Compound, Symmetry, System, Theory, Remark, Result, measured
PdSb2 (palladium diantimonide), Pa-3, uniaxial [110] strain of -1%, PBEsol, -, ρ 8.637 g/cm^3; average nearest-neighbor distance 2.667 Å; smallest first-neighbour distance of palladium 2.662 Å; maximum distance from Pd to its first-shell neighbors 2.680 Å; average transverse strain 0.381 %, "unstrained PdSb2 (pyrite, Pa-3): density 8.625 g/cm³ (298 K)"
CuAuK6O2, P-6m2, -, MACE-MPA-0 (machine-learned potential), -, volume 32.6 Å³/atom, -
tungstenite (tungsten disulphide), P6_3/mmc, -, rVV10, -, volume 18.6 Å³/atom, volume 17.68 Å³/atom (diffraction)
SnCdO2, P4/nmm, at 1.5 gigapascals, r2SCAN+D3(BJ), -, m_e* 0.48 m₀, -
Fe4B3, C2/c, -, SevenNet-0 (machine-learned potential), -, lowest ω_opt(Γ) (< 0 if imaginary) 77.62 cm-1, -
AlGaP2, P-4m2, uniaxial [100] strain of +0.75%, rSCAN, -, strain energy 0.505 meV per atom; tension-positive uniaxial stress 1.100 GPa, -
B20 BeAu, -, -, LDA, -, volume 12.4 Å³/atom, volume 12.71 Å³/atom (diffraction)
RuWO4, Pmmm, -, PBEsol, -, calculated energy gap 0.00 eV, -
Si6Ge3CSn2, Cm, (001) in-plane biaxial strain of -2.25%, GFN1-xTB (tight binding), -, volume 21.6 Å³/atom, -
KCsGe2Cl6, P4/mmm, -, PET-OMat-S+D3(BJ) (machine-learned potential), -, enthalpy of formation -1.58 eV/atom, -
Ru5Pt3Ni2, P2/m, -, r2SCAN, doubtful: it includes the strain energy of another functional's geometry, enthalpy of formation 0.14 eV/atom, -
gamma-Nb4N3, I4/mmm, (001) in-plane biaxial strain of +3%, AM05, -, mean density of states in a window of roughly ±0.2 eV centred on E_F 0.430 states/eV per atom, -
MnNbB4, Pmmm, -, PBE, -, enthalpy of formation -0.47 eV/atom, -
PtRuMn6O2, P4/mmm, -, PBEsol, -, ρ 9.274 g/cm^3; average nearest-neighbor distance 2.102 Å; lattice parameter along the a axis 3.891 Å; c 7.779 Å; mean distance d_avg of the 6 nearest atoms from the O site 1.945 Å, -
ZrHf3S8, P2/m, -, r2SCAN, -, calculated lowest direct bandgap 1.074 eV, -
InMn2CuTe4, I-42m, -, PBEsol, -, m_e* 0.70 m₀, -
Ga4CaO7, C2/c, (001) in-plane biaxial strain of +2%, GFN1-xTB (tight binding), -, volume 13.6 Å³/atom, unstrained Ga4CaO7 (C2/c): volume 13.36 Å³/atom (diffraction)
TiCdCu2Se4, I-42m, -, r2SCAN, -, volume 23.3 Å³/atom, -
Ga2SbAs, P-4m2, "[100], [001] shear strain component = +1.12%", HSE06@PBE, -, calculated lowest direct bandgap 0.878 eV, "unstrained GaAs0.5Sb0.5 (alloy, F-43m): band gap 0.81 eV"
Hg6S3Se2Te, P3m1, -, PBE, -, enthalpy of formation -0.14 eV/atom, -
BN (boron nitride), Fmm2, -, rVV10, -, calculated lowest direct bandgap 4.485 eV, "BN (hexagonal (layered), P63/mmc): smallest direct gap 6.42 eV (film, 300 K, photocurrent excitation spectroscopy)"
Mn2Zr, Fd-3m, constrained to the ZrV2 lattice, PBE, -, net spin moment 0.72 Bohr magnetons per atom, -
W5Nb, Cmmm, at 6 gigapascals, PET-MAD-S 1.6 (machine-learned potential), -, volume 15.8 Å³/atom, -
cubic indium(III) phosphide, F-43m, -, Vashishta (force field), -, volume 25.3 Å³/atom, volume 25.41 Å³/atom (diffraction)
marcasite FeS2, Pnnm, -, PBE, -, m_e* 1.48 m₀, -
BiOF, R-3m, -, r2SCAN, -, ρ 8.740 g/cm^3; average nearest-neighbor distance 2.326 Å; lattice parameter along the a axis 3.985 Å; c 20.22 Å; closest interatomic contact involving bismuth 2.237 Å, "BiOF (zavaritskite, P4/nmm): density 9 g/cm³ (synthetic)"
Hg3S2Te, P3m1, -, r2SCAN, -, volume 29.3 Å³/atom, -
Fe (iron), Fm-3m, -, rVV10, doubtful, elastic tensor component C44 243.5 GPa; Poisson's ratio (Voigt–Reuss–Hill average) 0.252; polycrystalline longitudinal elastic wave velocity v_l 7.609 km/s; polycrystalline shear wave velocity 4.383 km/s; Debye temperature (elastic) 665.8 K, "Fe (Im-3m): longitudinal speed of sound 5.81 km/s (polycrystal, 300 K), transverse speed of sound 3.24 km/s (polycrystal, 295 K); Fe (phase not stated): Poisson's ratio 0.285 (80 K), Debye temperature 453 K (32 to 95 K, calorimetric, heat capacity Debye fit)"
TiHfPb2O6, P4/mmm, -, optB88-vdW, doubtful: it includes the strain energy of another functional's geometry, enthalpy of formation -2.72 eV/atom, -
Nb2O5, I4/mmm, -, r2SCAN+rVV10, -, calculated lowest direct bandgap 1.424 eV, "Nb2O5 (orthorhombic T-phase, Pbam): band gap 3.42 eV (powder, UV-vis spectroscopy)"
Zn3MgO4, P3m1, uniaxial [0001] strain of -2%, PBE, -, strain energy 2.044 meV per atom; tension-positive uniaxial stress -2.464 GPa, -
AgCsO, I4/mmm, -, PBEsol, -, lattice parameter along the a axis 10.12 Å; c 6.120 Å; ρ 5.444 g/cm^3; average nearest-neighbor distance 2.335 Å; smallest first-neighbour distance of cesium 2.934 Å; maximum distance from Cs to its first-shell neighbors 3.068 Å, "a = 10.243, c = 6.168 Å; AgCsO (KAgO type, I-4): density 5.1 g/cm³ (directly measured density)"